Task: estimate the r²SCAN+rVV10 result for Ni₆Cu₂Ge₇Si (Pm, No. 6).
Answer: bulk elastic modulus 132 GPa

Task: estimate the r2SCAN meta-GGA result for YMgScZrO₆ (R3, No. 146).
Answer: formation energy per atom -3.60 eV per atom

Q: What does r²SCAN+rVV10 give for IrTeF7 (Cmmm)?
A: The net magnetic moment μ is 0.00 μB per atom.

Q: What does r2SCAN meta-GGA give for the (001) surface plane of VMn₄H₅ (I4/m, No. 87)?
A: The vacuum work function is 4.07 eV.

Task: estimate the r²SCAN+rVV10 result for Au₄BeCd₃ (I4/mmm, No. 139).
Answer: formation energy per atom -0.03 eV per atom

Q: What does HSE06 hybrid DFT give for Ca₂Mg₂Cd₂NiO₇ (R3̄m, No. 166)?
A: The computed E_gap is 2.64 eV.

Q: What does r2SCAN meta-GGA give for MgRu (P6₃/mmc, No. 194)?
A: The mass density is 6.31 g/cm3, the signed distance to the hull of all other phases (positive above) is 221 meV atom⁻¹, the cohesive energy of the solid is 3.90 eV per atom and the N(E_F) is 0.76 per eV per atom.

Task: estimate the r2SCAN meta-GGA result for MgB13H11 (C2/m).
Answer: average volume per atom 12.3 Å³ per atom

Q: What does r2SCAN meta-GGA give for MgFeAg₂ (Fm3̄m, No. 225)?
A: The average volume per atom is 16.5 Å³ per atom.

Task: estimate the r2SCAN meta-GGA result for Y₄InN₅ (R3̄m, No. 166).
Answer: average volume per atom 14.2 Å³ per atom

Q: What does HSE06 fit to orders give for MnF₄ (manganese(IV) fluoride) (I4₁md, No. 109) (transition: Curie)?
A: The mean-field T_C from exchange constants fitted to HSE06 energies of magnetic configurations is 16 K, the HSE06 Weiss constant from a fit to ordered spin states is 16 K, the width of the magnon spectrum from mapping HSE06 energies of magnetic orders onto a spin model is 6 meV and the spin-wave stiffness D from HSE06 energy mapping is 4 meV Å².
As measured, MnF4 (amorphous) has a Curie-Weiss temperature of -10 K (90 to 295 K, magnetic susceptibility).

Q: What does r²SCAN+rVV10 give for CuNbCO₅ (Pbca, No. 61)?
A: The formation energy per atom is -1.84 eV per atom.

Task: estimate the r2SCAN meta-GGA result for the (201) surface plane of LuCo₄Ge₂ (P4₂/mnm, No. 136).
Answer: vacuum work function 4.30 eV

Task: estimate the r²SCAN+rVV10 result for ZnSnSb₂ (zinc tin antimonide) (P4̄m2, No. 115).
Answer: computed E_gap 0.00 eV
Measurements on ZnSnSb2 (I-42d) find a band gap of 0.4 eV.

Task: estimate the BEEF-vdW against the same mixture relaxed again result for Pt₄Au₅P (Cmmm, No. 65) (compare: mixture).
Answer: BEEF-vdW energy relative to the mixture of competing phases 15 meV atom⁻¹

Task: estimate the r2SCAN meta-GGA result for TaAs₂ (tantalum diarsenide) (Immm, No. 71).
Answer: formation energy per atom -0.45 eV per atom

Task: estimate the a learned potential, harmonic, on a structure that the potential relaxed and DFT didn't result for TeO2 (I-42d).
Answer: minimum optical mode frequency at Γ from a machine-learning force field (MLFF, imaginary modes negative) -53 cm⁻¹, MLIP highest zone-center phonon frequency without the non-analytical correction 740 cm⁻¹, lowest phonon frequency at cell-doubling wavevectors from a machine-learning potential (negative if imaginary) -72 cm⁻¹, most negative phonon frequency (MLIP, 0 if no imaginary modes) -72 cm⁻¹ and upper limit of the phonon spectrum predicted by an ML potential 799 cm⁻¹
Experiment gives TeO2 (P43212) a highest zone-centre phonon of 786 cm⁻¹ (single crystal, 85 K, Raman scattering).

Task: estimate the r2SCAN meta-GGA result for WMn₂Al₂Si₄ (I4/mmm, No. 139).
Answer: average volume per atom 12.5 Å³ per atom

Q: What does r2SCAN meta-GGA give for La₄Zn₅P (P3̄m1, No. 164)?
A: The mass density is 5.93 g/cm3, the signed distance to the hull of all other phases (positive above) is 61 meV atom⁻¹, the cohesive energy of the solid is 3.26 eV per atom and the N(E_F) is 0.75 per eV per atom.

Task: estimate the r2SCAN meta-GGA result for Ti₄Mn₃Fe (Im3̄m, No. 229).
Answer: formation energy per atom -0.14 eV per atom

Task: estimate the r²SCAN+U result for FeSc3O6 (P-1).
Answer: formation energy per atom -3.36 eV per atom

Q: What does r2SCAN meta-GGA give for the (21-31) surface of Cu3TaSe3S (R3m) (remark: may be polar)?
A: The surface energy is 0.64 J/m².

Task: estimate the r2SCAN meta-GGA result for FeAlGe2 (R-3m).
Answer: average volume per atom 19.3 Å³ per atom

Task: estimate the r²SCAN+U result for FeCrO3 (C2/m).
Answer: formation energy per atom -2.00 eV per atom

Task: estimate the r2SCAN meta-GGA result for Bi₂MnFeO₆ (P1, No. 1) (remark: the magnetic order is undecided).
Answer: maximum atomic magnetic moment μ_max 3.77 μB, magnetisation μ_0M 0.38 T and min(E_non-FM) − E_FM -112 meV per magnetic atom

Q: What does r2SCAN meta-GGA give for KTiCd₅ (P1, No. 1)?
A: The formation energy per atom is -0.06 eV per atom.

Task: estimate the r2SCAN meta-GGA result for HfV2Co (P21/m).
Answer: formation energy per atom -0.15 eV per atom

Task: estimate the r²SCAN+rVV10 result for LaRe2As5 (P-1) (no spin).
Answer: computed E_gap 0.00 eV

Q: What does r2SCAN meta-GGA give for InCrO₃ (R3c, No. 161)?
A: The mass density is 6.50 g/cm3, the signed distance to the hull of all other phases (positive above) is 50 meV atom⁻¹ and the cohesive energy of the solid is 4.97 eV per atom.

Q: What does r2SCAN meta-GGA give for Ti₁₀NbW₂MoN₁₄ (P1, No. 1)?
A: The formation energy per atom is -1.50 eV per atom.

Q: What does r2SCAN meta-GGA give for TaF (tantalum monofluoride) (P1̄, No. 2)?
A: The average volume per atom is 15.6 Å³ per atom.

Task: estimate the r²SCAN+rVV10 result for Ru₂P₂S (Pnma, No. 62) (remark: the magnetic order is undecided).
Answer: net magnetic moment μ 0.00 μB per atom